CsHoZnTe3 (Cmcm); r2SCAN; cell parameter a: 4.400 Å; unit cell dimension b: 17.109 Å; c lattice constant: 11.656 Å [experimental value: a = 4.376, b = 16.721, c = 11.582 Å (153 K, diffraction, on the paper's own axes)]
PbFCl-type BiOBr; PBE+D3; cell parameter a: 3.935 Å; c lattice constant: 8.141 Å [experimental value: a = 3.92, c = 8.09 Å (PbFCl type)]
OsGe2 (C2/m); LDA; cell parameter a: 8.933 Å; unit cell dimension b: 3.073 Å; c lattice constant: 7.618 Å; lattice parameter β: 119.15 degrees
body-centered cubic Rb; B3LYP; cell parameter a: 5.747 Å [experimental value: a = 5.7 Å (bcc)]